Calculated properties

In3GaSe4 (space group No. 63)
functional: PBEsol
remark: without LO-TO splitting
ω_max(Γ): 250 1/cm

CuO (space group No. 216), -1.2% [110] uniaxial strain
functional: HSE06
remark: without LO-TO splitting
ω_max(Γ): 267 1/cm
experimental value: unstrained CuO (monoclinic (tenorite), C2/c): highest zone-centre phonon = 625 cm⁻¹ (powder, 300 K, Raman spectroscopy)

rocksaline MgMoN2, (0001) in-plane biaxial strain of +2%
functional: LDA
volume: 10 A^3/atom
experimental value: unstrained MgMoN2 (P63/mmc): volume = 9.68 Å³/atom (298 K, diffraction)

K2CoF2Br2 (space group No. 12), ε_biax = +2% in the (001) plane, all other strains zero
functional: CHGNet 0.3.0 (machine-learned potential)
strain energy: 2.700 meV per atom
⟨σ_∥⟩ (tension positive): 0.870 GPa

CoRu3Ni4 (space group No. 123)
functional: MACE-MPA-0 (machine-learned potential)
formation energy from the elements: 0.2 eV per atom

Na2YBiTe4 (space group No. 10)
functional: GW (G0W0 from r²SCAN)
calculated E_g: 2.2 eV

Au6CdAg (space group Cmmm)
functional: PBEsol
formation energy from the elements: -0.1 eV per atom

Cs2CaCd2S4 (space group No. 12), in the Cs2CaCd2Se4 lattice
functional: evGW0@r²SCAN
calculated E_g: 3.4 eV